DFT results

ordered Sr₀.₅Ca₀.₅SnO₃ (Pmma), ordered Pmma structure with 67% unlike-atom pairs
functional: r2SCAN
average volume per atom: 13.0 Å³ per atom

wurtzite MgO (P6₃mc), external pressure of 4.5 GPa
functional: PW91
average volume per atom: 11.0 Å³ per atom
expt.: MgO (Fm-3m) at ambient pressure: volume = 9.35 Å³/atom (300 K, diffraction)